Computed values

[PET-OMat-S (machine-learned potential)] tetragonal Mn3Co4Ga [No. 123]: V/N = 12 Å3/atom
[vdW-DF2] tetragonal RuRh2In3 [No. 123]: density of electronic states g(E) within roughly 0.2 eV on either side of the Fermi level = 0.355 states/eV per atom
[DFT-r2SCAN] orthorhombic Au2SnSb [No. 26]: density of electronic states g(E) within roughly 0.4 eV on either side of the Fermi level = 0.405 states/eV per atom
[HSE06+D3] rhombohedral S [No. 148], under biaxial strain of +2.25% in the (0001) plane: V/N = 27 Å3/atom [experiment: unstrained S (R-3): volume 24.10 Å³/atom (diffraction)]
[DFT-HSE06] trigonal VMo2TaSe8 [No. 156], in the unit cell of VMo2TaS8: calculated electronic band gap = 0.0 eV
[SOGGA11] tetragonal Mg2AgAlS4 [No. 82]: energy per atom referenced to the I-42m atomic arrangement = 13.64 meV per atom
[LAK] tetragonal Sr2FeTaO6 [No. 123], under biaxial strain of +1% in the (001) plane: magnetic moment = 0.5 μB/atom
[DFT (LDA)] monoclinic NiFe2Se4 [No. 12], under biaxial strain of -0.75% in the (001) plane: magnetic moment = 0.5 μB/atom
[DFT-PBEsol] Ti7Ge4 [R-3m]: mass density = 5.986 g/cm3, mean NN distance = 2.629 Å, lattice constant a = 5.385 Å, c-axis lattice parameter = 20.73 Å, mean distance between the Ge site and its first-shell neighbors = 2.685 Å
[DFT-PBEsol] monoclinic Y3AsS3 [No. 8], in the unit cell of In3AsS3: electron band mass = 1.75 m_e
[HSE06+D3(BJ)] monoclinic TlSeS [No. 14] (remark: doubtful: the cell's symmetry or starting geometry may have kept it from a lower structure): calculated minimum direct band gap = 1.550 eV
[DFT-PBEsol] Mg2Cd3ZnO6 [P2/m], -1.5% uniaxial strain along [010], other dimensions held (remark: doubtful: the gap is so narrow that the bands may be inverted): directionally averaged hole effective mass (harmonic mean) = 0.751 m_e